DFT results

Au2Ca4Ge (#166)
functional: DFT-r2SCAN
mean atomic volume: 26.6 Å3/atom

V6CrGa (Pm-3)
functional: MACE-MPA-0 (machine-learned potential)
mean atomic volume: 13.1 Å3/atom

Pt8Nb (#139)
functional: DFT-PBEsol
mean atomic volume: 15.2 Å3/atom

PbSnSeTe (#119)
functional: DFT-r2SCAN
mean atomic volume: 31.1 Å3/atom

Al4GaPAs4 (#8)
functional: DFT-HSE06
mean atomic volume: 22.4 Å3/atom

NbTa2HfC4 (#160)
functional: DFT-r2SCAN
mean atomic volume: 11.5 Å3/atom

ScHf3As2 (#115)
functional: DFT-PBEsol
mean atomic volume: 18.4 Å3/atom

Co4Ru3NiSi3Ge (#6)
functional: PET-OMat-S (machine-learned potential)
mean atomic volume: 11.9 Å3/atom

AuZr3C (#63)
functional: MACE-MPA-0 (machine-learned potential)
mean atomic volume: 18.2 Å3/atom

Nb6PtGa (I4/mmm)
functional: DFT-PBEsol
mean atomic volume: 16.9 Å3/atom

Y3Sn4 (Cmcm)
functional: DFT-r2SCAN
mean atomic volume: 27.4 Å3/atom

Au3AgTi2 (#74)
functional: DFT-r2SCAN
mean atomic volume: 17.1 Å3/atom

In3GaAl4Sb7As (Pm)
functional: DFT-r2SCAN
mean atomic volume: 30.6 Å3/atom

BiCaBS4 (#12)
functional: rVV10
mean atomic volume: 23.3 Å3/atom

SnGaPtBaGe (#39)
functional: DFT-PBEsol
mean atomic volume: 22.9 Å3/atom

Au2Cu2RbK3Cl4Br8 (#115)
functional: DFT-PBEsol
mean atomic volume: 28.5 Å3/atom

NaTiAlTaO6 (R3)
functional: PBEsol0
mean atomic volume: 11.3 Å3/atom

Pd3Se4 (C2/m)
functional: HISS
mean atomic volume: 19.5 Å3/atom

Zn4MgSe4Te (#44)
functional: DFT-r2SCAN
mean atomic volume: 24.6 Å3/atom

CaSrSi (#216)
functional: DFT-r2SCAN
mean atomic volume: 33.9 Å3/atom
experiment: CaSrSi (Pnma): volume = 30.63 Å³/atom (diffraction)

Ag4Cu3Pd3 (Cmmm)
functional: SevenNet-0 (machine-learned potential)
mean atomic volume: 15.4 Å3/atom

Zn2SrBaO4 (#38)
functional: DFT-HSE06
mean atomic volume: 14.7 Å3/atom

Ag2Al2S3Te (C2)
functional: DFT (LDA)
mean atomic volume: 22.0 Å3/atom

CuSc3 (#71)
functional: DFT-r2SCAN
mean atomic volume: 20.8 Å3/atom